Simulation summary

r²SCAN run on Heusler AlHfPd2 finished: calculated bandgap = 0.00 eV [observed: band gap 0 eV (L2_1, a metal, no gap)]
G0W0 with spin-orbit coupling run on Ga2Te5 (space group No. 87) finished: calculated bandgap = 1.57 eV [observed: Ga2Te5 (I4/m): smallest direct gap 1.36 eV (film, optical absorption corrected for scattering)]
HSE06 run on Zr3GeO8 (space group No. 121) finished: calculated bandgap = 5.77 eV
an optimally tuned hybrid with spin-orbit coupling run on WCaN3 (space group No. 12) finished: calculated bandgap = 1.42 eV
r2SCAN+U run on Fe3Sr4O10 (space group No. 139) finished: calculated bandgap = 0.00 eV
r²SCAN run on Ga2Pd13 (space group No. 2) finished: calculated bandgap = 0.00 eV
an optimally tuned hybrid run on VBO4 (space group No. 82) finished: calculated bandgap = 5.41 eV
r²SCAN run on CuK2AsSe4 (space group No. 70) finished: calculated bandgap = 0.51 eV
HSE06 run on CuNdS2 (space group No. 14) (remark: 4f levels left out) finished: calculated bandgap = 2.05 eV
HSE06 run on In2Pd8Te (space group No. 123) finished: calculated bandgap = 0.00 eV
r2SCAN+U run on MnCs2F5 (space group No. 123) finished: calculated bandgap = 2.37 eV
HSE06 run on CuSbS (space group Pnma) finished: calculated bandgap = 0.62 eV
HSE06 run on wolframite-type InVO4 (space group P2/c) finished: calculated bandgap = 3.05 eV
HSE06 run on MgBaF4 (space group No. 36) finished: calculated bandgap = 9.31 eV [observed: optical gap 9.5 eV (absorption onset from transmission and excitation spectra)]
an optimally tuned hybrid with spin-orbit coupling run on Cs2TeSe2 (space group No. 36) finished: calculated bandgap = 2.11 eV
HSE06 run on BaGa2GeS6 (space group P1) finished: calculated bandgap = 3.85 eV [observed: BaGa2GeS6 (trigonal, R3): band gap 3.23 eV]
HSE06 run on NiBiO4 (space group No. 109) finished: calculated bandgap = 1.50 eV
HSE06+D3 run on InCdAgS3 (space group No. 20) finished: calculated bandgap = 1.70 eV
HSE06 run on NbNdCa2O6 (space group No. 14) (remark: 4f levels left out) finished: calculated bandgap = 4.79 eV
r²SCAN run on ThCr2Si2C (space group P4/mmm) finished: calculated bandgap = 0.00 eV
HSE06 run on InGd3O6 (space group No. 148) finished: calculated bandgap = 5.02 eV
HSE06 run on In2Mg4N (space group No. 141) finished: calculated bandgap = 0.00 eV
HSE06 run on Al5Sb3Te3 (space group Cm) finished: calculated bandgap = 1.70 eV
HSE06 run on Al4BaS7 (space group No. 31) finished: calculated bandgap = 4.15 eV